Computed values

DFT-LDA run on Si(001), slab thickness 9.5 Å, H-passivated finished: valence band maximum below the vacuum level = 5.17 eV
r²SCAN run on HfZrGe2O8 (C2), neutral V_O (site 2 of 2), 24-site supercell, all Δμ = 0 relative to the elemental phases finished: energy of formation = 4.39 eV
BLYP+D3(BJ) run on BeSnAs2 (R3m) finished: E_form = -0.05 eV per atom
GGA-PBE run on CaZn2Sb2(10-11) (P-3m1), film 3.5 angstroms in thickness finished: calculated lowest direct bandgap = 0.957 eV [measured: bulk CaZn2Sb2 (P-3m1): band gap 0.26 eV (polycrystal, thermal gap from the Seebeck maximum)]
GGA-PBE run on InScNP (R3m), neutral V_In, 28-atom simulation cell finished: calculated largest E_g near the Fermi energy = 0.410 eV, calculated energy gap between occupied and unoccupied states = 0.000 eV
r²SCAN run on tetragonal AgInS2(110), film 6.3 angstroms in thickness finished: calculated energy gap = 1.80 eV [measured: bulk AgInS2 (chalcopyrite, I-42d): band gap 1.9 eV (298 K, low-temperature form)]
r²SCAN run on ZrSn3O8 (Immm), neutral V_O (site 1 of 3), 24-atom simulation cell finished: average displacement of first-nearest-neighbor atoms away from the defect site = -0.057 angstrom, maximum change in position of a host atom = 0.165 angstrom
r²SCAN run on In2GaAsP2 (Cc) (remark: doubtful: it includes the strain energy of another functional's geometry) finished: mixing enthalpy with respect to Cmc21 Ga3AsP2 and Cmc21 In3AsP2 = 6.355 meV atom⁻¹
r²SCAN run on Ta3Hf2MnSb2 (Pm) (remark: doubtful: it includes the strain energy of another functional's geometry) finished: mixing enthalpy with respect to Pmm2 Ta3Mn3Sb2 and Pmm2 Ta3Hf3Sb2 = -27.39 meV atom⁻¹
PBE+D3 run on Sn3SiO8 (P2) (remark: doubtful) finished: hole effective mass (harmonic mean over directions) = 2.214 m₀
GGA-PBE run on beta-Si3N4(0001), film 4.4 angstroms in thickness finished: conduction band minimum below the vacuum level = 4.65 eV [measured: Si3N4 (amorphous): electron affinity 2.1 eV]
r2SCAN+rVV10 run on 1T-HfSe2 (P-3m1), sheet, 1 layer (remark: doubtful: it includes the strain energy of another functional's geometry) finished: E_form = -1.48 eV per atom
GGA-PBEsol run on MgZnO2 (R-3m), neutral Mg_Zn, 28-atom simulation cell finished: average displacement of first-nearest-neighbor atoms away from the defect site = -0.024 angstrom, maximum change in position of a host atom = 0.025 angstrom
GGA-PBEsol run on Sr3As4 (Fdd2) finished: average volume per atom = 27.8 Å³ per atom [measured: volume 28.30 Å³/atom (diffraction)]
DFT-LDA run on SnSi2CGe2 (P1), Ga_Sn (next to 2 C and 2 Ge), 1 out of 6 (remark: doubtful: it includes the strain energy of another functional's geometry) finished: substitution energy E_sub = -0.71 eV
PET-MAD-S 1.6 (machine-learned potential) run on Ga3Al2P3As2 (Cm), Si_Ga (next to 4 As), 1 out of 9 finished: substitution energy E_sub = 0.74 eV
GGA-PBE run on Cu2SnS3 (Cc) finished: lattice constant a = 6.709 angstrom, lattice parameter b = 11.62 angstrom, c lattice constant = 6.740 angstrom, β (conventional cell) = 109.7 deg [measured: a = 6.653, b = 11.537, c = 6.665 Å (single crystal, single-crystal X-ray diffraction, on the paper's own axes)]
HSE06@PBE run on theta-Al2O3, N_O (site 2 of 3), doped with 16.7% nitrogen finished: calculated energy gap between occupied and unoccupied states = 2.356 eV, total spin magnetic moment of the cell = 1 μB, maximum site-projected spin moment = 0.276 μB
r²SCAN run on RhNiAs(100) (P4/nmm), film 8.9 angstroms in thickness finished: density of states N(E) averaged over approximately E_F ± 0.2 eV = 0.506 states/eV per atom
GGA-PBE run on CsCl-type SiCo (Pm-3m) finished: average volume per atom = 10.8 Å³ per atom
GGA-PBEsol run on Hg3Cd2SeTe4 (Cm) finished: average volume per atom = 33.9 Å³ per atom
GGA-PBEsol run on PdNi, (100) film, about 13 Å thick ({111} on the underlying cubic axes), with Cu for the outermost Pd finished: work function = 4.95 eV
PET-OMAD-S+D3(BJ) (machine-learned potential) run on Sb2SeTe2 (R3m) finished: E_form = -0.15 eV per atom
GGA-PBEsol run on baddeleyite-type TiO2, Hf_Ti, 1 out of 8 finished: lattice constant a = 4.825 angstrom, lattice parameter b = 4.904 angstrom, c lattice constant = 5.048 angstrom, average distance from the dopant site to its 7 nearest neighbors = 2.090 angstrom, lattice volume change on a per-atom basis = 2.562 %
RPBE run on hexagonal antiperovskite Ba3NSb (P63/mmc) finished: E_form = -0.74 eV per atom
PET-OMat-S (machine-learned potential) run on HfZrCN (R3m), neutral C_N, 28-site supercell, all Δμ = 0 relative to the elemental phases finished: energy of formation = 1.70 eV
GFN1-xTB (tight binding) run on rock-salt AlAs (Fm-3m) finished: G_VRH = 32.45 GPa, Hill-averaged Young's modulus = 87.08 GPa, elastic stiffness constant C11 = 200.4 GPa, elastic stiffness constant C12 = 37.42 GPa, elastic stiffness constant C44 = 15.54 GPa, Poisson's ratio (Hill) = 0.342 [measured: AlAs (F-43m): shear modulus 44 GPa, Young's modulus 116 GPa; AlAs (zincblende, F-43m): Poisson's ratio 0.3]
optB88-vdW run on 1T-TiSe2, nanosheet, 3 layers thick finished: density of states N(E) averaged over approximately E_F ± 0.2 eV = 0.295 states/eV per atom
GGA-PBE run on Li2IrReO6 (R-3), neutral V_Li, 40-site supercell, all Δμ = 0 relative to the elemental phases finished: energy of formation = 3.17 eV
GGA-PBEsol run on delafossite AgInO2 (R-3m), Ge substituting for In, 1 in 7 finished: lattice constant a = 3.240 angstrom, c lattice constant = 18.92 angstrom, average distance from the dopant site to its 6 nearest neighbors = 1.950 angstrom, lattice volume change on a per-atom basis = -2.056 %
GGA-PBEsol run on MgPb3Se4 (R-3m) finished: calculated largest E_g near the Fermi energy = 0.214 eV, calculated energy gap between occupied and unoccupied states = 0.214 eV
GGA-PBEsol run on CuPt-type PtAg finished: average volume per atom = 15.6 Å³ per atom